Computed values

| crystal | space group | functional | thermal expansion along c at 300 K by a learned potential [10⁻⁶/K] | experiment |
|---|---|---|---|---|
| olivine-type LiScSiO$_{4}$ | - | a learned potential, quasi-harmonic to first order, on a structure that the potential relaxed and DFT didn't | 11.6 | - |
| rhombohedral aluminum(III) oxide | R$\bar{3}$c, no. 167 | a learned potential, quasi-harmonic to first order, on a structure that the potential relaxed and DFT didn't | 5.7 | linear thermal expansion coefficient 7 10⁻⁶/K (sapphire, single crystal, along c, 298 to 373 K) |
| orthorhombic DyCoB$_{4}$ | Pbam, no. 55 | a learned potential, quasi-harmonic to first order, on a structure that the potential relaxed and DFT didn't | 10.8 | - |
| CrGeO4 | I41md | a learned potential, quasi-harmonic to first order, on a structure that the potential relaxed and DFT didn't | 1.8 | - |
| cubic niobium(II) oxide | Pm$\bar{3}$m, no. 221 | a learned potential, quasi-harmonic to first order, on a structure that the potential relaxed and DFT didn't | 4.8 | linear thermal expansion coefficient 4.8 10⁻⁶/K (295 to 1123 K, quoted in a table) |